Simulation summary

1. VHfO$_4$ (No. 7), (010) surface plane, 9.9 Å slab: PW91 (remark: doubtful: it includes the strain energy of another functional's geometry) surface energy per unit area 1.3 J/m²
2. cubic barium zirconate, $\mathrm{Fe_{Zr}}$ defect, 1 out of 8: DFT-PBEsol computed largest energy gap near the Fermi level 1.065 eV, computed energy gap between occupied and unoccupied states 0.000 eV [experiment: undoped BaZrO3 (Pm-3m): band gap = 5.1 eV (powder, UV-vis diffuse reflectance)]
3. SnZr$_3$Ba$_4$O$_{12}$ (No. 123), neutral $\mathrm{V_{Zr}}$ defect (site 1 of 2), 40-atom supercell, referenced to the pure elements: MACE-MPA-0 (machine-learned potential) formation enthalpy 15.1 eV
4. HfTaN2 (P-6m2), (11-20) surface, 9.0 Å film: DFT-r2SCAN workfunction 4.2 eV
5. Al$_2$CuNi (No. 123), (110) surface plane, 6.2 Å slab: DFT-PBE workfunction 4.6 eV
6. beta-Li3PO4 (Pmn21), neutral P vacancy, 32-atom cell, from the pure elements: DFT-PBE formation enthalpy 16.2 eV
7. B1 lead selenide, $\mathrm{Ag_{Pb}}$ defect, with 12.5% silver: mBJ computed largest energy gap near the Fermi level 0.832 eV, computed energy gap between occupied and unoccupied states 0.000 eV [experiment: undoped PbSe (NaCl type, Fm-3m): band gap = 0.26 eV (at L)]
8. Ga$_4$P$_2$AsSb (No. 160), (11$\bar{2}$0) surface plane, 10.2 Å slab: DFT-PBE EA 4.1 eV
9. TlCsP$_2$S$_6$ (No. 44), (100) surface plane, 14.2 Å slab: DFT-PBEsol surface energy per unit area 0.1 J/m²
10. Zn$_2$MgTe$_3$, (100)-oriented slab, film thickness ~11 Å, {110}-oriented with respect to the parent cubic axes, S in place of the outermost Te: DFT-PBEsol computed energy gap 1.3 eV
11. Sn$_2$MgO$_3$ (No. 36), 2D sheet, 2-layer: SevenNet-l3i5+D3(BJ) (machine-learned potential) cleaving energy 0.4 J/m²
12. Zn$_2$SSe (No. 160): DFT-r2SCAN lattice parameter along the a axis 3.907 angstrom, unit-cell parameter c 38.30 angstrom